## ScAlN2 (space group P4/mmm), +3.6% uniaxial strain along [110]
PBE results
V/N: 10.4 Å³ per atom

## PdPtSn2 (space group P-3m1)
PBEsol results
V/N: 19.9 Å³ per atom

## α-quartz SiO2, -2.4% isotropic strain within the (0001) plane
PBEsol results
V/N: 12.3 Å³ per atom
observed: unstrained SiO2 (P3221): volume = 12.55 Å³/atom (diffraction)

## hcp Ti
PET-OMat-S (machine-learned potential) results
V/N: 17.3 Å³ per atom
observed: volume = 17.66 Å³/atom (diffraction)

## GeSi3 (space group #156), -1.6% isotropic strain within the (0001) plane
PBEsol results
V/N: 20.2 Å³ per atom

## cubic CaNaF3
PET-OMat-S (machine-learned potential) results
V/N: 17.4 Å³ per atom

## alpha′-InAg3 (space group #221)
LDA results
V/N: 17.0 Å³ per atom
observed: volume = 17.79 Å³/atom (diffraction)

## A15 AuZr3
LDA results
V/N: 19.8 Å³ per atom
observed: volume = 20.64 Å³/atom (diffraction)

## CsCl-type TlY
PBEsol results
V/N: 25.9 Å³ per atom
observed: volume = 26.39 Å³/atom (diffraction)

## Au
MS2 results
V/N: 16.9 Å³ per atom
observed: volume = 16.88 Å³/atom (293 K, diffraction)

## rhombohedral Al4C3 (space group R-3m), +1.5% uniaxial strain along [0001]
PBEsol results
V/N: 11.6 Å³ per atom
observed: unstrained Al4C3 (R-3m): volume = 11.42 Å³/atom (diffraction)

## hcp Mg (space group P63/mmc)
PET-OMAD-S (machine-learned potential) results
V/N: 22.4 Å³ per atom
observed: volume = 23.24 Å³/atom (diffraction)

## Cd2SeTe (space group #160)
PBEsol results
V/N: 31.2 Å³ per atom

## half-Heusler ZrNiSn (space group F-43m)
PBEsol results
V/N: 18.6 Å³ per atom
observed: volume = 19.04 Å³/atom (diffraction)

## cristobalite-type BAsO4, P = 6 GPa
MS2 results
V/N: 10.4 Å³ per atom
observed: BAsO4 (I-4) at ambient pressure: volume = 11.26 Å³/atom (diffraction)

## fcc Li
r²SCAN results
V/N: 21.1 Å³ per atom
observed: volume = 21.35 Å³/atom (diffraction)